Crystal  Space group  Case  Theory  Remark  Highest-frequency Γ mode without LO–TO splitting [cm-1]  observed
beta-GaCo  -  (110)-plane biaxial strain: +3%  SevenNet-0 (machine-learned potential)  without LO-TO splitting  207  -
CdSnO3  Pca21  -  MACE-MPA-0 (machine-learned potential)  without LO-TO splitting  624  -
CuAu-ordered Ga₂AsSb  -  -  PET-OMAD-S (machine-learned potential)  without LO-TO splitting  237  -
Si₃Sb₄  P6₃/m, #176  -  PET-OMat-S (machine-learned potential)  without LO-TO splitting  321  -
Al₂AsP  Imm2, #44  -  PET-OMAD-S (machine-learned potential)  without LO-TO splitting  283  -
rock-salt KBr  Fm-3m  -  DFT (r2SCAN)  without LO-TO splitting  117  KBr (Fm-3m): highest zone-centre phonon 115 cm⁻¹ (film, far-infrared transmission)
tetragonal strontium magnesium tungstate  -  (001)-plane biaxial strain: +1%  DFT (PBE)  without LO-TO splitting  806  unstrained Sr2MgWO6 (I4/m): highest zone-centre phonon 857 cm⁻¹ (powder, Raman)
HfZrO₄ (hafnium zirconate)  P4̄m2, #115  at 6 GPa  DFT (PBE)  without LO-TO splitting  659  -
HgCs₂Te₂  Pbam, #55  -  DFT (PBEsol)  without LO-TO splitting  204  -
NbMnO₄  Cmmm, #65  -  MACE-MPA-0 (machine-learned potential)  not the ground state; without LO-TO splitting  721  -
wurtzite gallium monoarsenide  P6₃mc, #186  +2% biaxial strain parallel to (101̄0), zero out-of-plane strain  MACE-MPA-0 (machine-learned potential)  without LO-TO splitting  234  GaAs (P63mc): highest zone-centre phonon 267 cm⁻¹ (nanostructure, Raman scattering at room temperature)
Pb2HfTiO6  P4mm  -  DFT (PBE)  without LO-TO splitting  747  -
CdI2  -  sheet, +2.25% biaxial strain in its plane  SCAN  without LO-TO splitting  135  -
AlAuAsCl  R3m, #160  -  PBEsol+D3(BJ)  without LO-TO splitting  412  -
TaPbTe₃  P6₃/mmc, #194  -  PET-OMat-S (machine-learned potential)  without LO-TO splitting  169  -
R8 germanium  -  -  PET-MAD-S 1.6 (machine-learned potential)  without LO-TO splitting  262  Ge (diamond cubic, Fd-3m): highest zone-centre phonon 300.5 cm⁻¹ (300 K, micro-Raman spectroscopy)
AgO (silver monoxide)  P4₂/mmc, #131  (001)-plane biaxial strain: -1.6%  DFT (PBE)  without LO-TO splitting  453  -
Sn₃PbBa₂O₉  P4/mmm, #123  -  DFT (PBE)  without LO-TO splitting  693  -
Pb₂SSe  P4̄m2, #115  -  DFT (PBEsol)  without LO-TO splitting  197  -
zinc-blende CdTe  F-43m  -3% biaxial strain in the (001) plane, other dimensions held  Stillinger-Weber (force field)  without LO-TO splitting  216  unstrained CdTe (F-43m): highest zone-centre phonon 141 cm⁻¹ (Raman scattering)
anatase-type tin(IV) oxide  -  (100)-plane biaxial strain: -3%  DFT (PBEsol)  without LO-TO splitting  822  unstrained SnO2 (rutile, P42/mnm): highest zone-centre phonon 777 cm⁻¹ (single crystal, B2g mode)
BiScTi₂O₆  R3, #146  -  SevenNet-0 (machine-learned potential)  doubtful: it relaxed to a cell whose proportions differ from the given one's by over 8%; without LO-TO splitting  464  -
cubic strontium titanium oxide  Pm3̄m, #221  -  DFT (PBEsol)  without LO-TO splitting  536  highest zone-centre phonon 546 cm⁻¹ (cubic perovskite, earlier experimental reports)
HfTaAl2  P3m1  -  PET-MAD-S 1.6 (machine-learned potential)  without LO-TO splitting  377  -